First-principles data

LDA run on zinc-blende GaP finished: theoretical band gap = 1.44 eV; vs experiment: band gap = 2.26 eV (300 K)
LDA run on GeSc2S4 (space group I-4m2), (100) surface, 5.2 Å film finished: E_vac − E_VBM = 5.12 eV
LDA run on monoclinic Be12Ti (space group C2/m), neutral point defect V_Be (12-fold site), 26-atom cell finished: DOS near EF (about ±0.4 eV) = 0.225 states/eV per atom
SevenNet-0 (machine-learned potential) run on rhombohedral ordered Sn0.5Ge0.5InO3 (space group R3) finished: formation energy = -1.45 eV/atom
r²SCAN run on hexagonal TiNbCN (space group P-6m2), neutral point defect V_Nb (next to 5 C), 36-atom cell, from the pure elements finished: formation enthalpy = 4.57 eV
PBEsol run on rhombohedral MgScGaO4 (space group R3m), (11-20) face, 8.2 Å film finished: E_vac − E_VBM = 5.70 eV
PW91 run on L12 LaSn3 (space group Pm-3m), (111) face, 10.9 Å film finished: E_vac − EF = 3.65 eV
r²SCAN run on 1T-NbS2 finished: DOS near EF (about ±0.2 eV) = 0.528 states/eV per atom, average Fermi velocity = 4.953 10⁵ m/s
PET-OMat-S (machine-learned potential) run on orthorhombic Ni3Cu3Sn2 (space group Pmm2), point defect Pt_Cu (site 2 of 2), 1 in 12 finished: energy of substitution = -0.60 eV
MACE-MPA-0 (machine-learned potential) run on monoclinic CoCu (space group C2/m), (100) face, 14.4 Å film finished: specific surface energy = 1.57 J m⁻²
PBEsol run on monoclinic In3Al3SbP3As2 (space group Cm) finished: electron effective mass = 0.10 m0
r2SCAN+rVV10 run on α-As2Se3, nanosheet, 1 layer finished: E_vac − E_VBM = 5.70 eV